Calculated properties

MS2 predicts that LaCuGaAl2 (space group Imm2) (remark: doubtful: it includes the strain energy of another functional's geometry) has a formation energy of -0.52 eV/atom.
PET-OMat-S (machine-learned potential) predicts that RuRh2Ga3 (space group P4/mmm) has a bulk modulus of 184 GPa.
GGA-PBEsol gives Zr4TiGa (space group P4/mmm) a bulk modulus of 106 GPa.
PET-OMAD-S (machine-learned potential) predicts that InBNP (space group P3m1) (at a pressure of 5 GPa) has a volume of 13.3 Å³/atom.
WC predicts that LaY2Sn (space group P4/mmm) has a density of states within about 0.2 eV of the Fermi level of 1.385 states/eV per atom.
rVV10 predicts that Ti5S2Se6Te2 (space group P3m1) ((0001) biaxial strain, ε = -1%) has a density of states within about 0.4 eV of the Fermi level of 0.470 states/eV per atom, an energy relative to the unstrained cell of 1.769 meV/atom and a mean in-plane stress, positive in tension of -1.241 GPa.
rVV10 gives Ta3AlC2 MAX phase (uniaxial [1-100] strain of +1.5%) a computed band gap of 0.00 eV.
HSE predicts that LaScIn2O6 (space group R-3) has a computed band gap of 4.40 eV.
r²SCAN predicts that Pd4Ag3 (space group I4/mmm) has a computed band gap of 0.00 eV.
CAM-B3LYP predicts that SrGeAs2O8 (space group C2/m) (cell parameters taken from SrGeP2O8) has a computed band gap of 8.62 eV.
In experiments on SnTe (Fm-3m), the volume is 31.55 Å³/atom (diffraction). SCAN+rVV10 predicts that SnTe (space group Cmcm) has a volume of 37.3 Å³/atom.
GGA-PBEsol gives Ti2GaGe3 (space group Amm2) (+2.4% biaxial strain in the (001) plane) (remark: without LO-TO splitting) a highest zone-center phonon frequency of 275 cm-1.
r2SCAN+D3(BJ) predicts that Bi2Sb2SSeTe4 (space group Cm) (uniaxial [001] strain of +2%) has a longest distance from S to its first shell of neighbours of 2.824 Å and a mean transverse strain of -0.648 %.
r²SCAN gives HfNb2VC4 (space group P4/mmm) a volume of 11.0 Å³/atom.
MS-PBEl gives Ga2PAs (space group P3m1) a volume of 21.9 Å³/atom.
GGA-PBEsol gives Ca2PtGaO6 (space group R-3) (at a pressure of 4 GPa) a lowest optical phonon at the zone centre (negative if imaginary) of 59.56 cm⁻¹.
r²SCAN predicts that SnSi6C7 (space group R3m) has a lattice constant a of 3.148 Å, a lattice constant c of 54.33 Å, a density of 3.966 g/cm³ and a mean distance to the nearest neighbour of 1.895 Å.
HSE gives NiCo2Pt (space group P4/mmm) a density of states within about 0.2 eV of the Fermi level of 0.271 states/eV per atom, a spin polarisation near the Fermi level of -46.61 %, a shear modulus (Hill average) of 79.66 GPa, a Young's modulus (Hill average) of 204.3 GPa, an elastic constant C11 of 203.7 GPa and an elastic constant C12 of 129.8 GPa.
In the lab, unstrained SrO (NaCl type, Fm-3m) shows a smallest direct gap of 5.79 eV (single crystal, 2 K, direct gap at X point). mBEEF predicts that rock-salt strontia (uniaxial [001] strain of +2.25%) has a computed smallest direct gap of 4.094 eV.
GGA-PBEsol gives SrLaAu2Sb2 (space group P-3m1) a density of states within about 0.2 eV of the Fermi level of 0.371 states/eV per atom, a shear modulus (Hill average) of 30.73 GPa, a Young's modulus (Hill average) of 79.35 GPa, an elastic constant C11 of 136.4 GPa, an elastic constant C12 of 62.34 GPa and an elastic constant C13 of 38.48 GPa.
In the lab, BiTaO4 (phase not stated) shows a static permittivity of 43.5 (ceramic, at microwave frequency). GGA-PBEsol predicts that BiTaO4 (space group C2/c) has a static dielectric constant of 45.3.
r²SCAN predicts that In3Ga2P2Sb3 (space group C2) ((010) biaxial strain, ε = +1.6%) has a computed band gap of 0.40 eV.
r2SCAN+D3(BJ) gives chlorine monofluoride (space group P21/c) (remark: doubtful) a lattice constant a of 6.222 Å and a lattice constant c of 6.476 Å.
WC gives Sr3In4O9 (space group R3) (remark: doubtful: it includes the strain energy of another functional's geometry) a formation energy of -2.07 eV/atom.
HISS gives MnPd5 (space group P-62m) (+4.5% shear, axes [1-100] and [11-20]) (remark: not the ground state) a density of states within about 0.2 eV of the Fermi level of 0.406 states/eV per atom, a spin polarisation near the Fermi level of -53.38 %, a largest spin moment on one atom of 4.559 μB, an energy relative to the unstrained cell of 4.496 meV/atom and a shear stress of 2.167 GPa.
r²SCAN predicts that Cd2Mg4S3Se3 (space group P3m1) has a volume of 25.3 Å³/atom.
DD-RSH-CAM gives LuHfNbO6 (space group P-31c) a computed smallest direct gap of 6.438 eV.
MS-PBEl predicts that Cr4Ru (space group I4/m) ((001) biaxial strain, ε = -1%) has a density of states within about 0.2 eV of the Fermi level of 1.038 states/eV per atom, an energy relative to the unstrained cell of 3.701 meV/atom and a mean in-plane stress, positive in tension of -5.630 GPa.
HSE predicts that Hf4InC2Se (space group P-6m2) has a density of states within about 0.2 eV of the Fermi level of 0.135 states/eV per atom.
HSE gives ScCd2 (space group P6/mmm) (remark: without LO-TO splitting) a highest zone-center phonon frequency of 164 cm-1.
DFT-LDA gives SnClI (space group C2/m) a volume of 31.8 Å³/atom.
GGA-PBEsol gives Sc4InAlN6 (space group C2/m) a hole mass (harmonic mean over directions) of 0.493 m_e, a shear modulus (Hill average) of 142.4 GPa, a Young's modulus (Hill average) of 348.7 GPa, a Poisson's ratio (Hill average) of 0.224 and a longitudinal speed of sound in a polycrystal of 8.834 km/s.